Computed values

FePt2Ta in P4/mmm | GGA-PBEsol | density of states within about 0.4 eV of the Fermi energy: 0.601 states/eV per atom | spin polarisation of the electronic states near the Fermi level: -50.70 % | maximum site-projected spin moment: 1.225 Bohr magnetons
PdPtSe2Te2 in P21/c, (010) slab, 6.5 Å thick film | GGA-PBEsol (remark: doubtful: this method may have relaxed the cell to another structure than the given one) | CBM depth below vacuum: 4.9 eV
vacancy-ordered double perovskite I6Rb2Te in P4/mnc, neutral vacancy on the Te sublattice (V_{Te}), 36-atom supercell | AM05 (remark: doubtful: the cell, or its vacuum, may be too small for this result) | computed largest spacing between adjacent energy levels near the Fermi level: 0.613 eV | computed E_LUMO − E_HOMO: 0.613 eV [experiment: undoped I6Rb2Te (P4/mnc): optical gap = 1.46 eV (300 K, diffuse reflectance)]
Sc3Se in Cmcm, (001) slab, 8.5 Å thick film | HSE | density of states within about 0.2 eV of the Fermi energy: 0.729 states/eV per atom